Simulation summary

- CeOs4P12 (Im-3): PBE0 formation energy from the elements -0.77 eV atom⁻¹
- LaNi12B6 (Cmc21): r2SCAN+D4 net spin moment 0.00 μB/atom
- Na₂CdSnS₄ (sodium cadmium tin sulfide) (C2): r²SCAN formation energy from the elements -0.96 eV atom⁻¹
- Rb₂In₂(Te₄O₁₀)(TeO₃)₂ (P-1): vdW-DF-cx unit-cell parameter a 5.772 Å, b 7.575 Å, lattice parameter c 11.075 Å, unit cell angle ∠(b, c) 79.52 deg, lattice angle β 89.39 deg, lattice angle γ 70.15 deg
- LaV2Al20 (Fd-3m): HSEsol net spin moment 0.00 μB/atom
- CaFeSi2O6 (C2/c): vdW-DF2 formation energy from the elements -2.75 eV atom⁻¹; vs experiment: formation enthalpy = -2849.2 kJ/mol (hedenbergite, 298 K)
- YRh2 (Fd-3m): r2SCAN+D4 volume per atom 17.4 Å³ per atom; vs experiment: volume = 17.49 Å³/atom (diffraction)
- δ-Y₂S₃: LAK formation energy from the elements -2.38 eV atom⁻¹; vs experiment: formation enthalpy = -1180 kJ/mol (298 K)